Calculated properties

BiSbS4 [C2/m] | DFT-HSE06 | calculated min. direct gap: 1.77 eV
Be2SiS4 [Pmn21] | DFT-HSE06 | calculated min. direct gap: 4.19 eV
α-Bi2O2(SeO3) [Aem2] | DFT-HSE06 | calculated min. direct gap: 4.06 eV | calculated E_gap with SO coupling: 3.70 eV
CaAlTiN3 [P21] | DFT-HSE06 | calculated min. direct gap: 4.06 eV | density ρ: 3.34 g/cm3 | energy relative to the most stable decomposition products: 37 meV per atom
Be3SiO5 [P-1] | DFT-HSE06 | calculated min. direct gap: 7.60 eV
Be2PdS3 [P42/mmc] | DFT-HSE06 | calculated min. direct gap: 2.55 eV
Zr3TaO3NS4 [C2/m] | DFT-HSE06 | calculated min. direct gap: 2.50 eV | calculated E_gap with SO coupling: 2.47 eV
CaZnTaN3 [Cc] | DFT-HSE06 | calculated min. direct gap: 4.07 eV
Li3InP2 [I-42d] | DFT-HSE06 | calculated min. direct gap: 2.05 eV | calculated E_gap with SO coupling: 2.03 eV | density ρ: 3.06 g/cm3 | energy relative to the most stable decomposition products: -42 meV per atom [measured: Li3InP2 (I41/acd): band gap = 1.99 eV (powder, UV-Vis reflectance)]
NaCoO2 [P63mc] | r2SCAN+U | calculated min. direct gap: 2.89 eV
ZnAs2Cl2 [R-3m] | HSE06+D3 | calculated min. direct gap: 2.70 eV | density ρ: 4.24 g/cm3 | energy relative to the most stable decomposition products: 60 meV per atom
AgAlSe2 [P212121] | DFT-HSE06 | calculated min. direct gap: 2.58 eV [measured: AgAlSe2 (chalcopyrite, I-42d): band gap = 2.55 eV]
ThTc2H6 [Pnma] | DFT-HSE06 | calculated min. direct gap: 0.44 eV | density ρ: 9.41 g/cm3
K3NaO [Pm-3m] | DFT-HSE06 | calculated min. direct gap: 0.82 eV
CdSiO3 [C2/c] | DFT-HSE06 | calculated min. direct gap: 4.64 eV [measured: CdSiO3 (P21/c): band gap = 5.1 eV (powder, 10 K, synchrotron UV-VUV luminescence excitation edge)]
Bi3NbO7 [C2221] | DFT-HSE06 | calculated min. direct gap: 3.19 eV | density ρ: 8.48 g/cm3 | energy relative to the most stable decomposition products: 22 meV per atom